With DFT (PBEsol), we obtain for a neutral Cu interstitial in RbCrSe2 (space group R3m) (28-atom cell) a net spin moment of the cell of 22 μB and a largest spin moment on one atom of 2.890 μB.
With hybrid DFT (HSE06), we obtain for a neutral H interstitial in SrSc2TiO6 (space group Pmn21) (40-atom cell) a largest shift of a host atom of 0.223 Å.
Calculations on Zn substituting for Ni in NiNbTe5 (space group #11) (1 of 4 replaced) with DFT (r2SCAN) (remark: doubtful: it includes the strain energy of another functional's geometry) yield a substitution energy of 0.6 eV.
Calculations on Hf substituting for Zr (site 2 of 2) in MoZrN2 (space group #148) (1 of 12 replaced) with r²SCAN+SOC yield a density of states within about 0.4 eV of the Fermi level of 0.301 states/eV per atom.
With hybrid DFT (HSE06), we obtain for a (11-20) slab of CuKTe (space group #194) (4.4-Å-thick slab) a calculated band gap of 2.8 eV.
With HSE06+D3(BJ), we obtain for a neutral Se vacancy defect (site 1 of 3) in W3TaS5Se3 (space group #1) (24-atom supercell) a density of states within about 0.4 eV of the Fermi level of 0.208 states/eV per atom.
With TM, we obtain for Sn substituting for Sb in Mn2La3Sb3O14 (space group #166) (1 of 6 replaced) a net spin moment of the cell of 19 μB and a largest spin moment on one atom of 4.470 μB.
Calculations on the (110) surface of BaYIn2 (space group P4/mmm) (11.0 Å film) with DFT-LDA (remark: doubtful: it includes the strain energy of another functional's geometry) yield a surface energy of 0.8 J/m2.
Calculations on the (010) surface of TiRu3P2 (space group Pmc21) (13.6 Å film) with PET-MAD-S 1.6 (machine-learned potential) yield a surface energy of 2.4 J/m2.
Calculations on a 2D slab of Hf2S3Se (space group #11) (1 layer thick) with r²SCAN+D3(BJ) yield an ionization energy of 6.4 eV.
With DFT-LDA, we obtain for a 2D slab of ScSiSe3 (space group #148) (1 layer thick) a hole mass (harmonic mean over directions) of 0.296 m_e.
Calculations on a neutral O vacancy (site 1 of 3) in Ba3Fe3Si2TaO14 (space group P321) (46-atom cell) with N12 (remark: not the ground state) yield a net spin moment of the cell of 30 μB and a largest spin moment on one atom of 3.798 μB.
With HSE06+D3, we obtain for a sheet of V2CdBr6 (space group C2/m) (1 layer) (remark: not the ground state) a calculated band gap of 3.5 eV.
Calculations on the (100) surface of Pd2Au8Ag (space group C2/m) (14.0 Å film) with EAM (force field) yield a surface energy of 1.4 J/m2.
With OFR2, we obtain for YMg7C8N16 (space group C2/m) (close pair) (remark: doubtful: it includes the strain energy of another functional's geometry) an interaction energy of the pair (negative for attraction) of -0.370 eV.
Calculations on a (11-20) slab of SnPtMg2 (space group #194) (11.5-Å-thick slab) with rMS-RPBEl yield a work function of 4.0 eV.
With hybrid DFT (HSE06), we obtain for a (1 1 0) slab of Ni2Co3Fe (space group #12) (9.6-Å-thick slab) (remark: doubtful: the run may have ended in a false, metastable or unconverged electronic or spin state) a net moment of 1.8 μB/atom.
Calculations on CoMn2Cr (space group #123) with PBEsol+SOC (remark: doubtful) yield a density of states within about 0.2 eV of the Fermi level of 0.463 states/eV per atom, a largest spin moment on one atom of 2.339 μB and a largest orbital moment on one atom, in size of 0.062 μB.
With hybrid DFT (HSE06), we obtain for Cd2Zn4STe4Se (space group Cm) a volume of 28 Å³/atom.
With DFT (PBEsol), we obtain for In4Ga2PAs5 (space group Pm) a shear modulus (Hill average) of 30.93 GPa, a Young's modulus (Hill average) of 79.31 GPa, a Poisson's ratio (Hill average) of 0.282 and a Vickers hardness (empirical estimate) of 4.670 GPa.
Calculations on a (0 1 0) slab of Hf3PTe3 (space group #11) (5.7-Å-thick slab) with MVS yield a density of states within about 0.2 eV of the Fermi level of 0.312 states/eV per atom.
Calculations on As substituting for Se in SnCd2S2Se (space group #156) (1 of 4 replaced) with optPBE-vdW (remark: doubtful: it includes the strain energy of another functional's geometry) yield a substitution energy of 1.2 eV.
With r²SCAN+SOC, we obtain for Ag substituting for Pd in L12 Cu3Pd (space group #221) (1 of 8 replaced) a density of states within about 0.4 eV of the Fermi level of 0.311 states/eV per atom.
With WC, we obtain for ZnAuLa2Si2 (space group #187) a density of states within about 0.4 eV of the Fermi level of 0.684 states/eV per atom.
With DFT (r2SCAN), we obtain for Ir substituting for vanadium in zircon lutetium orthovanadate (1 of 6 replaced) a calculated widest gap near the Fermi level of 1.588 eV and a calculated gap between filled and empty levels of 0.779 eV. In experiments on undoped LuVO4 (I41/amd), the band gap is 3.87 eV (luminescence excitation spectra).
Calculations on a (1 0 0) slab of SnNiRhLaSb (space group #129) (8.8-Å-thick slab) with DFT-LDA (remark: doubtful) yield a density of states within about 0.2 eV of the Fermi level of 0.587 states/eV per atom.
Calculations on FeSn2 (space group I4/mcm) with DFT (r2SCAN) (remark: not the ground state) yield a density of states within about 0.4 eV of the Fermi level of 0.443 states/eV per atom, a spin polarisation near the Fermi level of -21.69 % and a largest spin moment on one atom of 2.227 μB. In the lab, it shows an ordered moment of 1.7 μB (for Fe, at 5 K).
With HSE06@PBE, we obtain for the (100) surface of tetragonal YOCl (space group P4/nmm) (3.9 Å film) a calculated band gap of 6.6 eV.
Calculations on the (110) surface of Mg2ZrTi (space group P4mm) (6.3 Å film) with r²SCAN+D3(BJ) yield a surface energy of 1.6 J/m2.
Calculations on Na substituting for Sr in TaSr6O8 (space group #225) (1 of 12 replaced) with DFT (PBEsol) yield a density of states within about 0.4 eV of the Fermi level of 0.229 states/eV per atom.
Calculations on Lu4Y4C3N (space group #12) with hybrid DFT (HSE06) yield a volume of 21 Å³/atom.
With DFT (r2SCAN), we obtain for Si substituting for Ir in arsenopyrite-type iridium pernitride (1 of 12 replaced) a lattice constant a of 4.826 Å, a lattice constant b of 4.868 Å, a lattice constant c of 4.852 Å, a mean distance from the doped site to its 6 nearest neighbours of 1.954 Å and a change in volume per atom of -1.122 %.